Formula & Symmetry & Case & Functional & Remark & Theoretical VBM–CBM gap [eV] & experiment \\
\hline
V$_2$AlC MAX phase & P6$_3$/mmc & - & PBEsol & - & 0.00 & band gap 0 eV (MAX phase, a metal, no gap) \\
Sr$_8$Cr$_7$TeO$_{32}$ & P1 & - & evGW0 & - & 5.84 & - \\
SrV$_2$O$_6$ & Pnma & - & HSE06 & - & 4.50 & - \\
AgHg$_2$AlS$_4$ & I$\bar{4}$2m & - & DD-r2SCANH with spin-orbit coupling & - & 1.73 & - \\
SrCaMgWO6 & Pc & - & r²SCAN & - & 3.69 & - \\
Cu$_2$GaBSe$_4$ & I$\bar{4}$ & - & DD-r2SCANH with spin-orbit coupling & - & 2.00 & - \\
AgCdInSe$_3$ & I$\bar{4}$2d & start: HSE06 & GW (G0W0 from HSE06) & - & 1.37 & - \\
Bi2SeS2 & Pnma & - & DD-r2SCANH with spin-orbit coupling & - & 1.08 & - \\
Sr$_{16}$Y$_7$ScTa$_8$O$_{48}$ & I4/m & - & HSE06 & - & 5.35 & - \\
Cs$_4$CdAs$_{14}$ & P2$_1$/c & - & HSE06 & - & 2.38 & - \\
AgCu$_7$In$_8$S$_{16}$ & I$\bar{4}$ & - & HSE06 & - & 1.29 & - \\
Tl$_2$ZrGe$_3$O$_9$ & P6$_3$/m & - & HSE06 & - & 4.39 & - \\
Bi2Zr4O11 & C2/c & - & an optimally tuned hybrid with spin-orbit coupling & - & 4.51 & - \\
SrTiSi$_2$O$_7$ & Cmcm & - & HSE06 & - & 5.81 & - \\
Cs$_4$Ca$_3$F$_{10}$ & I4/mmm & - & HSE06 & - & 8.41 & - \\
La2GaN & Cmcm & - & HSE06 & - & 0.00 & - \\
AlTaO$_4$ & C2/m & - & DD-r2SCANH with spin-orbit coupling & - & 7.11 & - \\
Ga2Si2O7 & C2/c & - & HSE06 & - & 5.94 & - \\
TmBiTe$_3$ & P2$_1$/m & - & HSE06 & 4f levels left out & 1.46 & - \\
RbScSe$_2$ & R$\bar{3}$m & - & HSE06 & - & 2.29 & - \\
Tm$_{10}$S$_{19}$ & P4$_2$/n & - & HSE06 & 4f levels left out & 1.19 & - \\
Hf7TaO16 & P1 & - & HSE06 & - & 1.45 & - \\
HgSn$_3$SbP & P2$_1$/m & - & HSE06 & - & 0.00 & - \\
La8Ir24Al15Ge & Cmm2 & - & r²SCAN & - & 0.00 & - \\
Ag3VO4 & I-42m & - & HSE06 & - & 2.09 & - \\
Pb16RhTi15O48 & I4mm & - & HSE06 & - & 1.41 & - \\
Ca3Cu12CdSn16O48 & Fm-3 & - & HSE06 & - & 3.11 & - \\
LiSi2N3 & Cmc21 & - & HSE06 & - & 6.50 & optical gap 6.4 eV (the energy of exciton creation, at an unstated temperature, by diffuse reflectance) \\
alpha-SnSe & - & - & HSE06 & - & 1.04 & band gap 0.83 eV (orthorhombic Pnma layered, 295 K, near-infrared absorption spectroscopy) \\
Zr4TaC5 & I4/mmm & - & r²SCAN & - & 0.00 & - \\
cubic Mg$_2$Ge & - & start: HSE06 & GW (G0W0 from HSE06) & - & 0.82 & band gap 0.57 eV (0 K, indirect) \\
CdZn$_4$Se$_5$ & I$\bar{4}$m2 & - & HSE06 & - & 2.17 & Cd0.2Zn0.8Se (alloy, zincblende, F-43m): band gap 2.37 eV (film, 300 K, spectroscopic ellipsometry) \\